Computed values

At the r2SCANh level, InO (space group I4/mmm) (-1% biaxial strain in the (001) plane) shows a calculated min. direct gap of 1.802 eV. At the HSE level, orthorhombic BeZnS2 (space group Pmc2_1, No. 26) shows a calculated min. direct gap of 4.447 eV. At the DD-RSH-CAM+SOC level, orthorhombic SrCa2SSe2 (space group Immm, No. 71) shows a calculated min. direct gap of 4.218 eV. At the HSE level, tetragonal CsRbInGaO4 (space group I-4, No. 82) shows a calculated min. direct gap of 3.960 eV. According to EV93, trigonal CsKPdC2 (space group P3m1, No. 156) (in the RbKPdC2 lattice) has a calculated min. direct gap of 2.017 eV. According to LDA+U, rhombohedral Sc2ZnHfO6 (space group R3, No. 146) has a calculated min. direct gap of 4.510 eV. According to DD-PBE0, triclinic PtS2Cl6 (space group P-1, No. 2) has a calculated min. direct gap of 3.684 eV. At the HSE level, SrO2 (space group Cmcm) (-1% uniaxial strain along [100]) shows a calculated min. direct gap of 4.802 eV. At the Hartree-Fock level, rutile GeO2 (space group P4_2/mnm, No. 136) (under uniaxial strain of -2% in the [001] direction) shows a calculated min. direct gap of 13.81 eV. As measured, unstrained GeO2 (rutile, P42/mnm) has a band gap of 4.68 eV. According to HSE, GaIn4N5 (space group Imm2) has a calculated min. direct gap of 0.790 eV. As measured, Ga0.2In0.8N (alloy, P63mc) has a band gap of 0.98 eV (film, 10 K, photoluminescence). At the GW (G0W0@r2SCAN) level, AgCdInSe3 (space group Cm) shows a calculated min. direct gap of 0.574 eV. At the r2SCAN+rVV10 level, K2NaAsBr2Cl4 (space group I4/mmm) shows a calculated min. direct gap of 3.316 eV. At the rev-vdW-DF2 level, orthorhombic Sr2OIBr (space group Ima2, No. 46) shows a calculated min. direct gap of 3.359 eV. According to HSEsol, trigonal MgCd3Zn2S6 (space group P3m1, No. 156) has a calculated min. direct gap of 2.418 eV. At the HSE level, orthorhombic SrMoO4 (space group Cmcm, No. 63) shows a calculated min. direct gap of 5.418 eV. According to B1WC, rhombohedral BaTiO3 (space group R-3, No. 148) has a calculated min. direct gap of 5.153 eV. Experiment gives BaTiO3 (P4mm) a smallest direct gap of 3.05 eV (298 K, optical absorption). At the HSE level, orthorhombic KTaO3 (space group Cmmm, No. 65) shows a calculated min. direct gap of 4.327 eV. In the lab, KTaO3 (Pm-3m) shows a smallest direct gap of 4.35 eV (single crystal, spectroscopic ellipsometry). According to rSCAN, MgCdSTe (space group Pmm2) (-4.5% biaxial strain in the (001) plane) has a calculated min. direct gap of 1.332 eV. At the SOGGA11-X level, YAgO2 (space group P63/mmc) shows a calculated min. direct gap of 6.458 eV. According to HSE, delafossite AgInO2 (under uniaxial strain of -1% in the [11-20] direction) has a calculated min. direct gap of 2.601 eV. In the lab, unstrained AgInO2 (3-layer polytype, R-3m) shows a smallest direct gap of 3.0 eV (powder, diffuse reflectance). At the HSE level, orthorhombic RuGa2 (space group Fddd, No. 70) shows a calculated min. direct gap of 1.517 eV. According to r²SCAN, monoclinic CuAgB2S2Se2 (space group C2, No. 5) (+0.8% (010) biaxial strain) has a calculated min. direct gap of 2.077 eV. At the AM05 level, monoclinic CaTl2I4 (space group C2/m, No. 12) (under uniaxial strain of -1.2% in the [010] direction) shows a calculated min. direct gap of 2.779 eV. According to HSE, orthorhombic Sr2Ag2AsPO8 (space group Amm2, No. 38) has a calculated min. direct gap of 4.202 eV.